Calculated properties

Measurements on MoO3 (orthorhombic alpha-MoO3, Pnma) find a smallest direct gap of 3.2 eV (nanostructure, diffuse reflectance spectroscopy).
Q: What does HISS give for MoO₃ (molybdenum oxide) (Cmcm)?
A: The calculated E_g^dir is 2.441 eV.

Q: What does LDA give for Al5As4Sb (Imm2) (+3.6% biaxial strain in the (001) plane)?
A: The calculated E_g^dir is 0.885 eV.

Task: estimate the HSE06 result for Pb₄Sn₂S₃Se₃ (Cm) ((100)-plane biaxial strain: -0.5%).
Answer: calculated E_g^dir 0.585 eV, strain energy 0.276 meV/atom and mean in-plane stress (negative in compression) -0.299 GPa

Task: estimate the HSE06 result for Cs4AuH3 (Fmmm).
Answer: calculated E_g^dir 2.475 eV